PBEsol gives ZrGeSi (C2/c) (on the lattice of TiGeSi) a density of states within about 0.2 eV of the Fermi level of 0.299 states/eV per atom.
r2SCAN gives GaAl2As3 (P-3m1) an energy of formation of -0.2 eV per atom.
r2SCAN predicts that I8TiZr (C2) has a computed band gap of 1.4 eV.
PBE predicts that α-MnNaO2 has a largest spin moment on one atom of 3.515 μB. Experiment gives it an ordered moment of 2.92 μB (for Mn).
rigid-ion Morse (force field) gives TiSiO4 (C2) a volume of 20 Å³ per atom.
PET-OMat-S (machine-learned potential) gives TaNbAs2 (Imm2) (+1% biaxial strain in the (001) plane, other dimensions held) a lowest optical phonon at the zone centre (negative if imaginary) of 128.2 cm⁻¹.
GFN1-xTB (tight binding) gives wurtzite AlP (P6_3mc) (+1% equibiaxial strain in (0001)) (remark: without LO-TO splitting) a top optical phonon of 359 cm⁻¹.
PBE gives Cu2La (P6/mmm) (1 GPa) a change in volume of -1.504 %.